## SnS(010) surface in Pnma, orthorhombic, 8.1 Å film
LDA results
ionization potential (IP): 5.20 eV
experiment: SnS (Pnma): ionisation energy 4.71 eV (single crystal, 300 K, XPS)

## GaInSb2(11-20) surface in P3m1, trigonal, 4.5 Å film
GGA-PBEsol results
ionization potential (IP): 5.07 eV

## AlGa3N4(11-20) surface in P3m1, trigonal, 8.0 Å film
GGA-PBE results
ionization potential (IP): 5.73 eV

## SrBaCl4(101) surface in P4/mmm, tetragonal, 4.1 Å film
GGA-PBEsol results
ionization potential (IP): 7.02 eV

## rutile SnO2 in P42/mnm, (100) surface, 9.5 Å film
GGA-PBEsol results
ionization potential (IP): 8.08 eV
experiment: SnO2 (rutile, P42/mnm): ionisation energy 8.5 eV

## WTiTe8(110) surface in P422, tetragonal, 9.1 Å film
HSEsol results
remark: doubtful: the step to a band edge, which was taken from another method's bands, may not hold here
ionization potential (IP): 4.14 eV

## GeS2 in P42/nmc, tetragonal, nanosheet, 2 layers
PBE+D3 results
ionization potential (IP): 5.67 eV

## KNa2AsO4 in I-42m, (100) surface, 8.6 Å film
r2SCAN+D3(BJ)-ATM results
ionization potential (IP): 6.55 eV

## InSe, nanosheet
PBE+D3 results
ionization potential (IP): 5.94 eV

## Al2Ga2InAs5(010) surface in Cm, monoclinic, 4.1 Å film
PBE+D3(BJ) results
ionization potential (IP): 5.35 eV

## GaInSe2 in P63mc, hexagonal, nanosheet, 2 layers
HSE06@PBE results
remark: doubtful
ionization potential (IP): 6.15 eV

## SnSiC2(11-20) surface in R3m, rhombohedral, 6.7 Å film
HSE06@PBE results
ionization potential (IP): 5.43 eV

## GeSb2Te4 in R3m, rhombohedral, nanosheet, 1 layer
LDA results
remark: doubtful
ionization potential (IP): 4.01 eV

## WSeTe in P-3m1, trigonal, nanosheet, 3 layers
r2SCAN+D3(BJ) results
remark: doubtful
ionization potential (IP): 4.25 eV

## Be2Na2O3(001) surface in P21/c, monoclinic, 9.8 Å film
r²SCAN results
ionization potential (IP): 4.91 eV

## MoSTe, nanosheet
GGA-PBEsol results
remark: doubtful
ionization potential (IP): 4.50 eV

## In2SeS in R3m, rhombohedral, nanosheet, 2 layers
HSE06@PBE results
remark: doubtful
ionization potential (IP): 6.46 eV

## Tl2ClBr in R-3m, (11-20) surface, 9.1 Å film
GGA-PBE results
ionization potential (IP): 5.46 eV

## YScInN3, (110) film, about 10 Å thick, with La for the outermost Y
HSE06 results
ionization potential (IP): 3.43 eV

## GeS(11-20) surface in R3m, rhombohedral, 3.8 Å film
HSEsol results
ionization potential (IP): 5.43 eV
experiment: GeS (orthorhombic layered, Pnma): ionisation energy 5.74 eV (XPS)

## ZnCd2S3(100) surface in C2, monoclinic, 18.0 Å film
GGA-PBEsol results
ionization potential (IP): 6.00 eV

## Sb4Se3Te3, nanosheet
HSE06@PBE results
remark: doubtful
ionization potential (IP): 5.38 eV

## Hg5SSe2Te2 in R3m, (11-20) surface, 8.8 Å film
r²SCAN results
ionization potential (IP): 5.33 eV

## wurtzite AlAs(11-20) surface in P63mc, hexagonal, 16.0 Å film
PBE0@PBE results
ionization potential (IP): 6.09 eV
experiment: AlAs (F-43m): ionisation energy 6 eV

## Sc2AlN3 in Immm, (001) surface, 18.5 Å film
GGA-PBE results
ionization potential (IP): 3.35 eV

## CdGa4As4Se in R3m, (11-20) surface, 8.2 Å film
GGA-PBE results
ionization potential (IP): 5.11 eV

## 1T-SnS2, nanosheet, 3 layers
PBE0@PBE results
ionization potential (IP): 7.60 eV
experiment: SnS2 (P-3m1): ionisation energy 6.44 eV (single crystal, 300 K, slight surface contamination, possible band bending, XPS)

## NbAlO4(010) surface in Pbcn, orthorhombic, 11.3 Å film
r²SCAN results
ionization potential (IP): 7.10 eV

## Sb2SeTe2 in R3m, rhombohedral, nanosheet, 1 layer
LAK results
remark: doubtful
ionization potential (IP): 4.82 eV

## wurtzite CdS(11-20) surface, 10.5 Å film
SCAN results
ionization potential (IP): 6.35 eV
experiment: CdS (P63mc): ionisation energy 7.26 eV (photoemission)

## Hf2SSe3 in P-3m1, trigonal, nanosheet, 1 layer
HSE06@PBE results
ionization potential (IP): 6.15 eV

## FeAsS(010) surface in P21/c, monoclinic, 5.6 Å film
LDA results
remark: doubtful
ionization potential (IP): 5.13 eV